Simulation summary

Within MACE-MPA-0 (machine-learned potential), CaPbSn2O6 (space group Amm2) (remark: without LO-TO splitting) is found to have a highest Γ-point phonon frequency of 722 cm-1.
Ni was studied in DFT (PBE), where its volume per atom equals 10.9 Å³/atom. In the lab, Ni (Fm-3m) shows a volume of 10.94 Å³/atom (diffraction).
Ni3Sn2Sb2 (space group Cm) (+3% biaxial strain in the (001) plane, other dimensions held) was studied in DFT (PBEsol), where its density of states within about 0.2 eV of the Fermi energy equals 0.461 states/eV per atom, its E(ε) − E(0) equals 23.13 meV atom⁻¹ and its direction-averaged in-plane stress σip (positive for tension) equals 6.508 GPa.
Within PET-OMat-S (machine-learned potential), Cs4LiFeBr8 (space group P4/mmm) (+4.5% biaxial strain in the (001) plane, other dimensions held) is found to have an E(ε) − E(0) of 7.993 meV atom⁻¹ and a direction-averaged in-plane stress σip (positive for tension) of 0.537 GPa.